{"compound": "HgTe", "space_group": "F-43m", "experiment": "volume = 34.01 Å³/atom (diffraction)", "method": "GGA-PBE", "volume [Å³/atom]": 36.7}
{"compound": "Hf2Zr3Pb", "space_group": "P-6m2", "method": "DFT-LDA", "density of states within about 0.2 eV of the Fermi level [states/eV per atom]": 0.774}
{"compound": "Zr₃Ga₂", "space_group": "P4/mbm, no. 127", "system": "+0.75% biaxial strain parallel to (001)", "method": "GGA-PBEsol", "density of states within about 0.2 eV of the Fermi level [states/eV per atom]": 1.065, "mean in-plane stress, positive in tension [GPa]": 0.833}
{"compound": "Ga₄AlBN₆", "space_group": "P3m1, no. 156", "method": "GGA-PBEsol", "hole mass (harmonic mean over directions) [m_e]": 0.598}